Calculated properties

| crystal | space group | case | method | remark | result | measured |
|---|---|---|---|---|---|---|
| Sb2Te3 | R-3m | +1.5% biaxial strain in the (0001) plane | DFT (LDA) | without LO-TO splitting | highest-frequency Γ mode without LO–TO splitting 161 cm⁻¹ | unstrained Sb2Te3 (R-3m): highest zone-centre phonon = 166.4 cm⁻¹ (Raman) |
| W3TaGe2Si6 | C2/m | - | DFT-PBE | - | DOS within ~0.4 eV of E_F 0.234 states/eV per atom | - |